## PbK2Br4 in C2/m
DFT-HSE06 results
calculated band gap: 3.75 eV

## Na2PbSe2 in P-3m1
TASK results
hole mass (harmonic mean over directions): 1.089 m_e

## TaKO3 in Pm-3m
HSEsol results
remark: without LO-TO splitting
highest zone-center phonon: 548 cm⁻¹
experiment: highest zone-centre phonon = 546 cm⁻¹ (single crystal, 300 K, hyper-Raman scattering)

## Ca4PBiBr2 in P2/m
DFT-PBEsol results
transverse speed of sound in a polycrystal: 2.090 km/s
elastic Debye temperature: 225.3 K